Computed values

| crystal | symmetry | case | method | average volume per atom [Å^3/atom] | measured |
|---|---|---|---|---|---|
| TiAg | P4/nmm | - | PET-OMat-S (machine-learned potential) | 17 | TiAg (P4/mmm): volume 17.17 Å³/atom (diffraction) |
| NbSiAs | P4/nmm | -1.2% (001) biaxial strain | PET-OMat-S (machine-learned potential) | 16 | unstrained NbSiAs (P4/nmm): volume 16.04 Å³/atom (diffraction) |